First-principles data

crystal & symmetry & system & functional & remark & resistivity at 300 K [μΩ cm] & experimental value \\
\hline
CaNiCN & P4/nmm, #129 & - & PBEsol & - & 41.9 & - \\
Ti$_{4}$C$_{3}$N & P4/mmm, #123 & - & PBEsol & - & 15.1 & - \\
SrLa$_{2}$Se$_{3}$ & P$\bar{3}$m1, #164 & - & PBEsol & - & 36.4 & - \\
Hf2ZrVN4 & P3m1 & - & r2SCAN & - & 90.9 & - \\
TiP & R3m & - & r2SCAN & doubtful & 36.9 & - \\
Ti5Ag & Cmmm & - & PBEsol & doubtful & 84.5 & - \\
Pd$_{5}$Al & P4/mmm, #123 & - & r2SCAN & - & 10.9 & - \\
Y$_{4}$CNS$_{2}$ & P2/m, #10 & - & r2SCAN & - & 21.1 & - \\
Li$_{2}$B & R$\bar{3}$m, #166 & at the lattice parameters of Mg$_{2}$B & r2SCAN & - & 12.7 & - \\
SrAgZn2In & Imm2 & - & r2SCAN & - & 19.4 & - \\
MgScAu$_{2}$ & Fm$\bar{3}$m, #225 & - & r2SCAN & doubtful: two programs disagree under PBEsol & 12.7 & - \\
V2AlC MAX phase & P63/mmc & -1.5% biaxial strain in the (10-10) plane, other dimensions held & r2SCAN & - & 16.3 & unstrained V2AlC (211 MAX phase, P63/mmc): resistivity = 25 μΩ cm (300 K) \\
Mg$_{4}$RhAg & P4/mmm, #123 & - & r2SCAN & - & 6.0 & - \\
NbPt & Pmma & - & r2SCAN & - & 18.1 & - \\
L11 PdAg & - & - & PBEsol & - & 2.8 & - \\
ZrNi$_{2}$Si$_{2}$ & I4/mmm, #139 & [001] axis strained uniaxially by +0.75% & PBEsol & - & 12.2 & - \\
Ti$_{2}$V$_{2}$W$_{3}$ & R$\bar{3}$m, #166 & - & PBEsol & - & 26.9 & - \\
V2GaC & R3m & on the lattice of Ta2GaC & r2SCAN & - & 50.1 & - \\
Ti$_{2}$InSb$_{3}$ & P$\bar{4}$m2, #115 & - & r2SCAN & - & 52.4 & - \\
RbIn$_{4}$ & I4/mmm, #139 & - & PBEsol & - & 20.8 & - \\
W$_{4}$Cu & I4/m, #87 & - & PBEsol & - & 33.1 & - \\
TiZnAl & Immm, #71 & - & r2SCAN & - & 28.8 & - \\
Hf$_{2}$TiZrN$_{4}$ & P2/m, #10 & - & PBEsol & - & 16.6 & - \\
Mg$_{3}$PtAl$_{3}$Si$_{2}$ & P$\bar{6}$2m, #189 & - & r2SCAN & - & 11.8 & - \\
W$_{2}$ZrTiN$_{4}$ & P3m1, #156 & - & PBEsol & - & 57.5 & - \\
ZrNiAgAl & P$\bar{6}$m2, #187 & - & r2SCAN & - & 49.5 & - \\
Pd$_{5}$CdAs & P4/mmm, #123 & - & r2SCAN & - & 8.6 & - \\
BaNi$_{2}$As$_{2}$ & P$\bar{3}$m1, #164 & - & PBEsol & - & 19.7 & BaNi2As2 (I4/mmm): resistivity = 70 μΩ cm (in the basal plane, 295 K, four-probe) \\
YAuCu & I4mm, #107 & - & PBEsol & - & 14.8 & - \\
ScZrIn & I4mm, #107 & - & PBEsol & - & 27.8 & - \\
W$_{2}$IrRu & Cmmm, #65 & - & PBEsol & - & 10.6 & - \\
W2V2Si3Ge & Pm & on the lattice of W2Ti2Si3Ge & PBEsol & - & 27.7 & - \\